{"compound": "ordered AlP0.5As0.5", "space_group": "#8", "system": "Zn replacing Al (next to 1 As and 3 P), -3.6% (11-20) biaxial strain ({110} of the parent cubic lattice), 1 out of 18 replaced", "method": "DFT (PBEsol)", "lattice constant a [Å]": 6.581, "lattice constant b [Å]": 4.053, "lattice constant c [Å]": 6.583, "mean distance from the doped site to its 4 nearest neighbours [Å]": 2.360, "change in volume per atom [%]": 0.124}
{"compound": "half-Heusler TiNiSi", "method": "DFT (PBEsol)", "lattice constant a [Å]": 5.515, "density [g/cm³]": 5.331, "mean distance to the nearest neighbour [Å]": 2.388, "shortest distance between two atoms [Å]": 2.388}
{"compound": "stishovite (SiO2)", "space_group": "P42/mnm", "experiment": "a = 4.179, c = 2.665 Å (stishovite, 298 K, X-ray diffraction), density 4.287 g/cm³ (stishovite)", "method": "DFT (PBE)", "lattice constant a [Å]": 4.234, "lattice constant c [Å]": 2.693, "density [g/cm³]": 4.133, "mean distance to the nearest neighbour [Å]": 1.775, "shortest distance between two atoms [Å]": 1.775}
{"compound": "ordered Cd0.5Zn0.5S0.5Se0.5", "space_group": "#160", "system": "P replacing S, 25% P substitution", "method": "DFT (PBE)", "lattice constant a [Å]": 4.076, "lattice constant c [Å]": 20.52, "mean distance from the doped site to its 4 nearest neighbours [Å]": 2.400, "change in volume per atom [%]": -0.529}
{"compound": "BaCaTi2O6", "space_group": "Amm2", "system": "Pb substituting for Ba, 1 in 4", "method": "r2SCAN meta-GGA", "lattice constant a [Å]": 7.790, "lattice constant b [Å]": 5.567, "lattice constant c [Å]": 5.627, "mean distance from the doped site to its 12 nearest neighbours [Å]": 2.836, "change in volume per atom [%]": -0.452}
{"compound": "Au", "space_group": "Im-3m", "experiment": "Au (fcc, Fm-3m): density 19.32 g/cm³ (273 K)", "method": "DFT (PBE)", "lattice constant a [Å]": 3.301, "density [g/cm³]": 18.18, "mean distance to the nearest neighbour [Å]": 2.859, "mean distance from Au to its 8 nearest neighbours [Å]": 2.859}
{"compound": "Mg1 O3 Zn2", "space_group": "#36", "method": "DFT (PBEsol)", "lattice constant a [Å]": 9.739, "lattice constant b [Å]": 5.623, "lattice constant c [Å]": 5.196, "density [g/cm³]": 4.740, "mean distance to the nearest neighbour [Å]": 1.970, "shortest distance between two atoms [Å]": 1.967}
{"compound": "Ca1 Ge1 Hg1 Se3", "space_group": "#174", "method": "r2SCAN meta-GGA", "lattice constant a [Å]": 7.088, "lattice constant c [Å]": 4.345}
{"compound": "W2Mo5", "system": "(001) film, about 10 Å thick ({411} on the underlying cubic axes)", "method": "DFT (PBE)", "lattice constant a [Å]": 4.474, "lattice constant b [Å]": 9.515, "mean distance to the nearest neighbour [Å]": 2.632, "height between the outermost atoms [Å]": 9.300}
{"compound": "cubic Laves phase ZrFe2", "system": "Co replacing Fe, 1-in-16 replacement", "method": "DFT (PBEsol)", "lattice constant a [Å]": 6.923, "mean distance from the doped site to its 6 nearest neighbours [Å]": 2.451, "change in volume per atom [%]": -0.252}
{"compound": "rutile titanium(IV) oxide", "system": "Zr replacing Ti, 1-in-8 replacement", "method": "DFT (PBE)", "lattice constant a [Å]": 4.698, "lattice constant c [Å]": 3.011, "mean distance from the doped site to its 6 nearest neighbours [Å]": 2.091, "change in volume per atom [%]": 3.698}
{"compound": "B3 N4 Sc1", "space_group": "#44", "method": "PBE+D3(BJ)", "lattice constant a [Å]": 2.638, "lattice constant b [Å]": 25.79, "lattice constant c [Å]": 4.380}
{"compound": "Cl8 I3 Sb1", "space_group": "#2", "experiment": "a = 7.09 Å (single crystal, single-crystal X-ray diffraction, on the paper's own axes)", "method": "PBE+D3(BJ)", "lattice constant a [Å]": 7.093, "lattice constant b [Å]": 7.114, "lattice constant c [Å]": 7.687}
{"compound": "rocksalt baria", "space_group": "#225", "experiment": "a = 5.523 Å (face-centred cubic), density 6.09 g/cm³ (halite, calculated from molar volume)", "method": "r2SCAN meta-GGA", "lattice constant a [Å]": 5.584, "density [g/cm³]": 5.850, "mean distance to the nearest neighbour [Å]": 2.792, "shortest distance between two atoms [Å]": 2.792}
{"compound": "ordered Sn0.125Si0.375Ge0.5", "space_group": "#156", "system": "P replacing Ge (site 2 of 4), 1-in-16 replacement", "method": "DFT-LDA", "lattice constant a [Å]": 3.965, "lattice constant c [Å]": 13.09, "mean distance from the doped site to its 4 nearest neighbours [Å]": 2.493, "change in volume per atom [%]": -0.532}
{"compound": "CaF2", "space_group": "Pnma", "experiment": "a = 6.018, b = 3.614, c = 7.023 Å (single crystal, single-crystal X-ray diffraction, on the paper's own axes); CaF2 (CaF2 type, Fm-3m): density 3.18 g/cm³", "method": "DFT (PBEsol)", "lattice constant a [Å]": 5.904, "lattice constant b [Å]": 3.564, "lattice constant c [Å]": 6.952, "density [g/cm³]": 3.545, "mean distance to the nearest neighbour [Å]": 2.299, "shortest distance between two atoms [Å]": 2.285}